crystal & space group & system & functional & remark & result & experiment \\
\hline
Ba5OSe4 & I4/mmm & - & DFT (PBEsol) & - & electron effective mass m* 0.46 m₀ & - \\
hafnium germanate & P$\bar{4}$m2, tetragonal & - & DFT (PBEsol) & - & electron effective mass m* 0.25 m₀ & - \\
strontium titanate & Imma, orthorhombic & - & r2SCAN meta-GGA & - & lattice parameter a 5.532 angstrom; lattice parameter b 7.819 angstrom; lattice parameter c 5.538 angstrom; density ρ 5.087 g/cm³; mean distance to the closest neighbouring atom 2.098 angstrom & SrTiO3 (Pm-3m): density = 5110 kg/m³ (298 K) \\
Pt & Fm-3m & - & DFT (PBE) & - & density of states at the Fermi level 2.082 states/eV per atom; average v$_{F}$ 3.873 10⁵ m/s; isotropic shear modulus μ (Hill approximation) 55.30 GPa; polycrystalline Young's modulus (Hill) 154.5 GPa; single-crystal elastic constant C11 307.6 GPa; single-crystal elastic constant C12 219.6 GPa & shear modulus = 64 GPa (approximate, depends on sample preparation), Young's modulus = 170 GPa (fcc), C11 = 348.7 GPa (single crystal, 300 K, inelastic X-ray scattering), C12 = 245.8 GPa (single crystal, 300 K, inelastic X-ray scattering) \\
Ag$_{2}$In & Cm, monoclinic & -2.4% biaxial strain in the (001) plane & r2SCAN meta-GGA & - & density of states within about 0.2 eV of the Fermi energy 0.266 states/eV per atom; energy relative to the unstrained structure 7.793 meV atom⁻¹; average in-plane stress (tensile positive) -2.711 GPa & - \\
zinc-blende indium antimonide & F$\bar{4}$3m, cubic & - & LAK & without LO-TO splitting & highest optical phonon frequency at Γ 170 1/cm & highest zone-centre phonon = 184.8 cm⁻¹ \\
ScInN$_{2}$ & P4/nmm, tetragonal & - & DFT (PBE) & - & reciprocal of the direction-averaged inverse hole effective mass 0.512 m₀; isotropic shear modulus μ (Hill approximation) 112.2 GPa; polycrystalline Young's modulus (Hill) 277.8 GPa; single-crystal elastic constant C11 347.9 GPa; single-crystal elastic constant C12 63.37 GPa & - \\
PbZrO3 & Amm2 & +0.8% biaxial strain in the (010) plane & r2SCAN meta-GGA & - & electron effective mass m* 0.36 m₀ & - \\
Ga$_{2}$PAs & Cm, monoclinic & +4.5% biaxial strain in the (001) plane & GFN1-xTB (tight binding) & - & energy relative to the unstrained structure 29.50 meV atom⁻¹; average in-plane stress (tensile positive) 4.327 GPa & - \\
RuCo$_{2}$Si$_{6}$ & P$\bar{3}$m1, trigonal & - & DFT-LDA & - & density of states within about 0.2 eV of the Fermi energy 0.372 states/eV per atom & - \\
hexagonal diamond silicon & P6$_{3}$/mmc, hexagonal & -1.5% biaxial strain in the (0001) plane & r2SCAN meta-GGA & - & energy relative to the unstrained structure 7.086 meV atom⁻¹; average in-plane stress (tensile positive) -3.813 GPa & - \\
Ni$_{2}$AlGe & Fm$\bar{3}$m, cubic & - & AM05 & - & density of states within about 0.2 eV of the Fermi energy 0.344 states/eV per atom; average v$_{F}$ 7.090 10⁵ m/s & - \\
MnCoSe & F$\bar{4}$3m, cubic & on the lattice of MnCoTe & revPBE & - & density of states within about 0.2 eV of the Fermi energy 0.731 states/eV per atom; average v$_{F}$ 2.363 10⁵ m/s; spin polarization ratio near the Fermi energy 96.09 %; maximum local spin moment 3.506 Bohr magnetons & - \\
wurtzite magnesium oxide & - & +2.4% uniaxial strain along [0001] & r2SCAN meta-GGA & - & volume 11.9 Å^3/atom & unstrained MgO (Fm-3m): volume = 9.35 Å³/atom (300 K, diffraction) \\
GeSi7 & Pm & -1.2% uniaxial strain along [001] & DFT (PBEsol) & - & volume 20.3 Å^3/atom & - \\
Pd$_{3}$NiGe$_{2}$Si$_{2}$ & Pm, monoclinic & - & AM05 & - & volume 14.6 Å^3/atom & - \\